With DFT (r2SCAN), we obtain for zincblende SZn (-3% isotropic strain within the (111) plane) a volume of 18.7 Å³/atom. In the lab, unstrained SZn (F-43m) shows a volume of 19.09 Å³/atom (diffraction).
With DFT (LDA), we obtain for Ga2GeRh2 [P-3m1] a density of states within about 0.2 eV of the Fermi level of 0.514 states/eV per atom.
With optB88-vdW, we obtain for CdCu3 [Pm-3m] a volume of 14.2 Å³/atom.
With DFT (r2SCAN), we obtain for CaCdO2 [P4/mmm] an energy of mixing from CaO and CdO in the Fm-3m structure of -13.87 meV/atom.
With SevenNet-0 (machine-learned potential), we obtain for As2Ca2GaIn [P4mm] (at a pressure of 3 GPa) a volume of 25.1 Å³/atom.
Calculations on BaFeO6Se [P312] with PBE0 yield a theoretical band gap of 3.89 eV.
With hybrid DFT (HSE06), we obtain for HgZn2SeTe2 [Imm2] (+1% uniaxial strain along [010], other dimensions held) a lowest optical phonon at the zone centre (negative if imaginary) of 30.94 cm⁻¹.
Calculations on Ge4O9Sn [C2] with DFT-PBEsol (remark: without LO-TO splitting) yield a highest zone-center phonon frequency of 905 cm-1.
With DFT-PBEsol, we obtain for BeHg2MgS6Zn2 [Cm] (remark: doubtful) a mean electronic relative permittivity of 6.592 and a long-wavelength refractive index (mean over directions) of 2.567.
Calculations on F6NO2P [C2/m] (at a pressure of 2 GPa) with r2SCAN+D3(BJ) (remark: without LO-TO splitting) yield a highest zone-center phonon frequency of 2447 cm-1.
Calculations on AgPd4Y [F-43m] with optB86b-vdW yield a formation energy of -0.55 eV/atom.
With rVV10, we obtain for Pt2Se6Sn [P-3m1] (+0.5% isotropic strain within the (0001) plane) a volume of 23.5 Å³/atom.
Calculations on S5SnZn4 [Imm2] (with the lattice vectors of SnZn4Se5) with hybrid DFT (HSE06) yield a mean distance to the nearest neighbour of 2.447 Å and a mean distance from the S site to its first shell of neighbours of 2.501 Å.
With PBE0-1/3, we obtain for CsYCdBr6 [P312] a theoretical smallest direct gap of 5.986 eV, a shear modulus (Hill average) of 4.60 GPa, a Young's modulus (Hill average) of 12.21 GPa, an elastic constant C11 of 24.05 GPa, an elastic constant C12 of 11.81 GPa and an elastic constant C13 of 8.21 GPa.
With DFT (r2SCAN), we obtain for CdHgSTe [Cm] (sheared by +3.6% between the [010] and [001] axes) a mean distance to the nearest neighbour of 2.617 Å, a shortest distance from S to its first shell of neighbours of 2.530 Å and a longest distance from S to its first shell of neighbours of 2.656 Å.
Calculations on Si5Sn [I-4m2] (uniaxially strained by -1.5% along [001]) with DFT-PBEsol (remark: doubtful: the gap is so narrow that the bands may be crossed or inverted) yield a theoretical band gap of 0.11 eV.